[GW (G₀W₀@PBE)] wurtzite boron phosphide: computed band gap = 1.75 eV; vs experiment: BP (F-43m): band gap = 2.0 eV (300 K)
[HSE06@PBE] B3 beryllium sulfide, at a pressure of 6 GPa: computed band gap = 3.94 eV; vs experiment: BeS (F-43m) at ambient pressure: band gap = 5.5 eV
[mBJ] c-boron arsenide, at a pressure of 6 GPa: computed band gap = 1.70 eV; vs experiment: BAs (cubic (zinc blende), F-43m) at ambient pressure: band gap = 1.82 eV (single crystal, 300 K, UV-visible absorption)
[PBE+D3(BJ)] B2AsN [P-4m2, No. 115]: computed band gap = 0.00 eV
[LDA] Hf2TiC3 [P-3m1, No. 164]: computed band gap = 0.00 eV
[PBEsol] rutile germanium dioxide, -1.5% (001) biaxial strain: computed band gap = 1.73 eV; vs experiment: unstrained GeO2 (rutile, P42/mnm): band gap = 4.6 eV (single crystal, spectroscopic ellipsometry)
[PBEsol] sodium indate (NaInO2) [R-3m, No. 166], +0.5% [0001] uniaxial strain: computed band gap = 1.98 eV; vs experiment: unstrained NaInO2 (rhombohedral delafossite, R-3m): band gap = 3.9 eV (powder, diffuse reflectance spectroscopy)
[PBE] D022 VAl3 [I4/mmm], +2% biaxial strain in the (001) plane: computed band gap = 0.00 eV